Computed values

Within TM, Ni₂Ti₂GeSi [R3m] (remark: doubtful: it includes the strain energy of another functional's geometry) is found to have an energy of formation of -0.74 eV per atom.
Within LDA, MgK₂SiS₄ [I4̄2m] is found to have a mean electron mass of 0.29 electron masses.
Within PBEsol, Au₃La₃Sb₂AsH₃ [R3] is found to have an energy of formation of -0.80 eV per atom.
Within PBEsol, AuTi₅ [Cmmm] is found to have an elastic Debye temperature of 267.1 K.
GeSi₄C₅ [I4̄] was studied in GFN1-xTB (tight binding), where its volume equals 11.5 Å³ per atom.
Within DD-PBE0, CsH₂N [Cm] is found to have a calculated smallest direct gap of 4.963 eV.
Ta₂SiC [P6₃/mmc] (in the Ta₂GaC lattice) was studied in PBEsol, where its resistivity from phonons at 300 K (in the basal plane) equals 17.26 μΩ cm, its resistivity from phonons at 300 K (along c) equals 30.41 μΩ cm, its electron-phonon coupling constant λ equals 0.700 and its electrons' mean free path at 300 K equals 4.974 nm.
Within PET-OMat-S (machine-learned potential), Ga₇P₃As₂Sb₂ [R3m] (remark: without LO-TO splitting) is found to have a top optical phonon of 347 cm⁻¹.
Within LDA, GaIn₃AsPSb₂ [Cm] (biaxially strained by -1.5% in the (001) plane) is found to have a calculated band gap of 0.00 eV.
Within HSE06, AgTiHf [P4/nmm] is found to have a density of states within about 0.2 eV of the Fermi level of 0.461 states/eV per atom.
Within LDA, Al₃GaN₂P₂ [P3m1] (remark: doubtful: it includes the strain energy of another functional's geometry) is found to have an energy of formation of -0.62 eV per atom.
Within PBEsol, In₂AgNi₃Au₂ [C222] is found to have a lattice constant a of 5.506 Å, a lattice constant b of 7.948 Å, a lattice constant c of 5.527 Å, a density of 12.46 g/cm³ and a mean distance to the nearest neighbour of 2.715 Å.
Within HSE06, GaCo₃Sc₂ [R3̄m] (+1% [11̄00] uniaxial strain, lateral dimensions fixed) is found to have a density of states within about 0.2 eV of the Fermi level of 0.457 states/eV per atom, an energy relative to the unstrained cell of 0.969 meV/atom and a uniaxial stress, positive in tension of 2.224 GPa.
Measurements on unstrained Cu2GeSe3 (Cc) find a volume of 21.48 Å³/atom (293 K, diffraction). Within r²SCAN, orthorhombic copper germanium selenide (biaxially strained by +1% in the (001) plane) is found to have a volume of 21.7 Å³ per atom.
Mg2Zn3CdSe4Te2 [Cm] was studied in r²SCAN, where its mean electron mass equals 0.13 electron masses.
Within PBEsol+SOC, NiRh₄ [I4/m] is found to have a density of states within about 0.2 eV of the Fermi level of 1.529 states/eV per atom.